formula, symmetry, case, functional, remark, result, lab value
Mo2 Nb2 W1, I4/mmm, -, OFR2, -, density of states within about 0.2 eV of the Fermi level 0.542 states/eV per atom, -
In2 La1 Ni4 Y1, P-6m2, -, GAM, -, formation energy -0.25 eV per atom, -
PtF3, R-3c, -, r2SCAN, -, volume 13.7 Å³ per atom, -
Au2HgSnSSe3, Cm, on the lattice of Ag2HgSnSSe3, PBEsol, doubtful, mean distance to the nearest neighbour 2.491 Å, -
Ba2 Ca1 S4 Sr1, Cmmm, -, G0W0+BSE, -, refractive index at 589 nm with excitons 2.237, -
As1 Ca4 Cd1, P4/mmm, -, PBEsol, -, phonon-limited resistivity at 300 K 26.3 μΩ cm, -
Ni1 P1 Se3, C2/m, +1.2% (001) biaxial strain, HSE06, not the ground state, largest spin moment on one atom 1.505 μB, -
CdGeSe2, P4/mmm, -, vdW-DF2, -, density of states within about 0.2 eV of the Fermi level 0.158 states/eV per atom; mean Fermi velocity 4.063 10⁵ m/s; shear modulus (Hill average) 27.36 GPa; Young's modulus (Hill average) 69.29 GPa; elastic constant C11 86.34 GPa; elastic constant C12 40.23 GPa, -
Bi1 Cu1 O1 Te1, P4/nmm, uniaxially strained by +1.5% along [100], HSE06, -, volume 19.6 Å³ per atom, -
Mg2Y2LuIn, P-3m1, +1.5% biaxial strain in the (0001) plane, BLYP, -, volume 27.9 Å³ per atom, -
half-Heusler HfIrSb, -, -, r2SCAN, -, volume 20.8 Å³ per atom, -
ordered Hf1.5Zr0.5Sn, P-4m2, -1.5% (001) biaxial strain, r2SCAN+SOC, -, volume 22.0 Å³ per atom, -
Ag2 S4 W1, I-42m, lattice parameters set to Ag2WSe4 values, rVV10, without LO-TO splitting, highest zone-center phonon 422 cm⁻¹, -
Cd1 Cs1 Mg2 O4 Rb1, Cm, -, MACE-MPA-0+D3(BJ) (machine-learned potential), without LO-TO splitting, highest zone-center phonon 547 cm⁻¹, -
CdZn3S4, R3m, -, OFR2, -, theoretical smallest direct gap 1.685 eV, "Cd0.25Zn0.75S (alloy, P63mc): band gap 3.2 eV (film, optical absorption)"
Ge1 N1 Sc2 Ti1, P4/mmm, -, PET-OMat-S (machine-learned potential), -, shear modulus (Hill average) 64.18 GPa; Young's modulus (Hill average) 163.5 GPa; elastic constant C11 214.9 GPa; elastic constant C12 50.92 GPa; elastic constant C13 73.38 GPa; elastic constant C33 272.0 GPa, -
WPt2, Immm, -1.5% uniaxial strain along [100], r2SCAN, -, longest distance from W to its first shell of neighbours 2.797 Å; mean transverse strain 0.413 %, -
Al1 N3 Sc1 Y1, P3m1, -, PBEsol on HSE06 bands + spin-orbit coupling, -, "hole mobility at 300 K (in the basal plane) 231.4 cm²/(V s); hole mobility at 300 K (along c) 566.7 cm²/(V s); hole mobility at 300 K (along the stress) 231.4 cm²/(V s); hole mobility at 300 K (across the stress, on average) 399.1 cm²/(V s)", -
Ge1 Pt3 Si2, C222, -, HSE06, doubtful, elastic Debye temperature 169.2 K, -
PtAg3, Pm-3m, at 2 GPa, r2SCAN, -, lowest optical phonon at the zone centre (negative if imaginary) 114.4 cm⁻¹, -
Mg1 Pd2 Sc3, P4/mmm, -, r2SCAN, -, lattice constant a 3.375 Å; lattice constant c 10.29 Å; density 5.272 g/cm³; mean distance to the nearest neighbour 2.889 Å, -
CrNiF6, R-3, -, PET-OMat-S (machine-learned potential), without LO-TO splitting, highest zone-center phonon 614 cm⁻¹, -
columbite-type SnO2, -, +3.6% [010]/[100] shear strain, PBEsol, doubtful, static dielectric constant 13.2, "unstrained SnO2 (cassiterite, P42/mnm): static permittivity 14 (natural mineral grains)"
Al2 Ga1 N2 Sb1, Cm, -, PET-MAD-S 1.6 (machine-learned potential), -, shear modulus (Hill average) 68.72 GPa; Young's modulus (Hill average) 174.3 GPa; Poisson's ratio (Hill average) 0.268; longitudinal speed of sound in a polycrystal 6.483 km/s; transverse speed of sound in a polycrystal 3.650 km/s; elastic Debye temperature 493.8 K, -
zinc-blende CdS, F-43m, "+3% biaxial strain in the (111) plane, other dimensions held", PBEsol, -, theoretical smallest direct gap 0.814 eV, "unstrained CdS (sphalerite, F-43m): band gap 2.42 eV (298 K)"
P2 Ru2 Y1, I4/mmm, -, PBEsol, -, density of states within about 0.2 eV of the Fermi level 0.384 states/eV per atom, -
Au1 Pt4, C2/m, -, r2SCAN, without LO-TO splitting, highest zone-center phonon 178 cm⁻¹, -
CaLa2CrO6, R-3, -, MACE-MPA-0 (machine-learned potential), -, lowest optical phonon at the zone centre (negative if imaginary) 70.91 cm⁻¹, -
Ga3 In1 S1 Te3, P3m1, -1% (0001) biaxial strain, HSE06+D3, -, volume 29.5 Å³ per atom, -
ordered Mg0.5Cd0.5As2, F222, periodic 1/1 multilayer, r2SCAN, -, mean distance from Mg to its 4 nearest neighbours 2.676 Å, -
C1 Cu1 Mo2, P63/mmc, -, WC, -, density of states within about 0.2 eV of the Fermi level 0.526 states/eV per atom, -
Au4 Cu1 Sn1, Cmmm, -, PBEsol, -, formation energy -0.03 eV per atom, -